Ag<sub>3</sub>InSnBi intermetallic [R3, no. 146]; MACE-MPA-0 (machine-learned potential) (remark: doubtful; without LO-TO splitting); highest zone-center phonon: 165 cm⁻¹
Al4 Bi1 P3 [R3m, no. 160]; DFT-PBEsol; density of states within about 0.2 eV of the Fermi level: 0.125 states/eV per atom; shear modulus (Hill average): 29.37 GPa; Young's modulus (Hill average): 77.35 GPa; elastic constant C11: 110.6 GPa; elastic constant C12: 50.30 GPa; elastic constant C13: 44.28 GPa
ordered Mg<sub>0.5</sub>Zn<sub>0.5</sub>O [P4/nmm, no. 129], under biaxial strain of -1% in the (001) plane; PET-OMat-S (machine-learned potential); energy relative to the unstrained cell: 1.479 meV/atom; mean in-plane stress, positive in tension: -2.448 GPa
La2CoSn [R3m]; DFT-HSE06; volume: 27.1 Å³ per atom
Cu2Sb-type manganese aluminum germanide [P4/nmm, no. 129], under uniaxial strain of -1% in the [001] direction; DFT-PBEsol; density of states within about 0.2 eV of the Fermi level: 0.573 states/eV per atom; spin polarisation near the Fermi level: -54.19 %; largest spin moment on one atom: 1.756 μB; energy relative to the unstrained cell: 1.198 meV/atom; uniaxial stress, positive in tension: -2.364 GPa; vs lab value: unstrained MnAlGe (Cu2Sb type, P4/nmm): ordered moment = 1.7 μB (for Mn, M(I) site)
Tl2O2FI [Pmm2]; r²SCAN+D3(BJ); density of states within about 0.4 eV of the Fermi level: 0.120 states/eV per atom; highest zone-centre vibration of the computed cell: 562.5 cm⁻¹
Ca2La4Co3Ni [Cm]; MACE-MPA-0 (machine-learned potential) (remark: doubtful: it relaxed to a cell whose proportions differ from the given one's by over 8%); volume: 26.6 Å³ per atom
3R-molybdenum(IV) selenide, under uniaxial strain of -0.75% in the [11-20] direction; rev-vdW-DF2 (remark: without LO-TO splitting); highest zone-center phonon: 342 cm⁻¹; vs lab value: MoSe2 (monolayer, P63/mmc): highest zone-centre phonon = 355.1 cm⁻¹ (monolayer, 4 K, near-resonant Raman)
Sc<sub>2</sub>RuMg<sub>2</sub> intermetallic [I4/mmm, no. 139]; DFT-HSE06; volume: 20.8 Å³ per atom
Cs1 F6 Ge2 Na1 [Pm, no. 6]; DFT (LDA); formation energy: -2.53 eV per atom
iridium tin sulfide (IrSnS) [P2<sub>1</sub>/c, no. 14]; HSE12; calculated band gap: 1.25 eV
Al1 Cd1 In1 Se3 Te1 [P1, no. 1], under uniaxial strain of +1.2% in the [100] direction; DFT-r2SCAN; longest distance from Al to its first shell of neighbours: 2.631 Å; mean transverse strain: -0.424 %
YTiAl<sub>4</sub> intermetallic [F-43m, no. 216]; r²SCAN+D3(BJ); density of states within about 0.2 eV of the Fermi level: 0.440 states/eV per atom
Ba4 F2 O3 [C2/m, no. 12]; PET-OMAD-S (machine-learned potential) (remark: without LO-TO splitting); highest zone-center phonon: 360 cm⁻¹
PdZn2 [Fm-3m], on the lattice of PdAl2; DFT (LDA); lowest optical phonon at the zone centre (negative if imaginary): 150.6 cm⁻¹
Cd1 Cu2 S1 Se3 Sn1 [Cm, no. 8]; DFT-PBEsol; bulk modulus: 65 GPa
AuAg<sub>2</sub>In intermetallic [P4/mmm, no. 123]; DFT-r2SCAN; volume: 18.4 Å³ per atom
thallium vanadium fluoride (Tl<sub>2</sub>VF<sub>6</sub>) [Fm-3m, no. 225], under uniaxial strain of +0.8% in the [111] direction; SCAN+rVV10; magnetic moment: 0.11 μB per atom
Nb5Hf [C2/m]; DFT-HSE06; lowest optical phonon at the zone centre (negative if imaginary): 83.42 cm⁻¹
tetragonal yttrium sulfofluoride; GAM; calculated smallest direct gap: 1.621 eV
WC-type tantalum(IV) carbide, +2.25% [11-20]/[1-100] shear strain; DFT-r2SCAN; mean distance to the nearest neighbour: 2.260 Å; shortest distance from C to its first shell of neighbours: 2.260 Å; longest distance from C to its first shell of neighbours: 2.274 Å
calcium copper manganese germanide (CaCuMnGe<sub>2</sub>) [I-4m2, no. 119]; LAK; magnetic moment: 0.79 μB per atom
Ga3 In1 S2 Te2 [P3m1, no. 156], +2.25% [1-100]/[11-20] shear strain; r²SCAN+D3(BJ) (remark: without LO-TO splitting); highest zone-center phonon: 304 cm⁻¹
dinickel silicide [P-62m, no. 189]; DFT-r2SCAN; density: 7.538 g/cm³; mean distance to the nearest neighbour: 2.327 Å; lattice constant a: 6.402 Å; lattice constant c: 2.708 Å; mean distance from the Ni site to its first shell of neighbours: 2.441 Å; vs lab value: Ni2Si (Pnma): density = 7.405 g/cm³ (X-ray)
Pb2 S5 Se1 Zn4 [R3m, no. 160]; DFT-PBEsol; formation energy: -0.58 eV per atom
BaCa<sub>3</sub>ZnAg intermetallic [Imm2, no. 44]; DFT-PBEsol; volume: 31.6 Å³ per atom
Au<sub>2</sub>AgZn intermetallic [Cmmm, no. 65]; PET-OMAD-S (machine-learned potential); bulk modulus: 132 GPa
orthorhombic divanadium pentoxide [Pmmn, no. 59], +2.25% [010]/[100] shear strain; DFT-HSE06; calculated smallest direct gap: 3.742 eV; vs lab value: unstrained V2O5 (Pmmn): smallest direct gap = 2.3 eV (powder, diffuse reflectance)
ordered Hf<sub>0.25</sub>Ti<sub>0.75</sub>O<sub>2</sub> [P2/m, no. 10]; optB86b-vdW; calculated smallest direct gap: 2.007 eV
Na8 O3 Se1 [Pm-3m, no. 221]; PET-OMAD-S (machine-learned potential) (remark: doubtful: the cell and its end members may not have kept one structure); energy of mixing from Na2O and Na2Se in the Fm-3m structure: 91.64 meV/atom
hafnium zirconium nitride (Hf<sub>2</sub>ZrN<sub>2</sub>) [C2/m, no. 12]; DFT-PBEsol; density of states within about 0.4 eV of the Fermi level: 0.452 states/eV per atom
chromium nickel fluoride (CrNiF<sub>6</sub>) [R-3, no. 148]; DFT (LDA); largest spin moment on one atom: 1.885 μB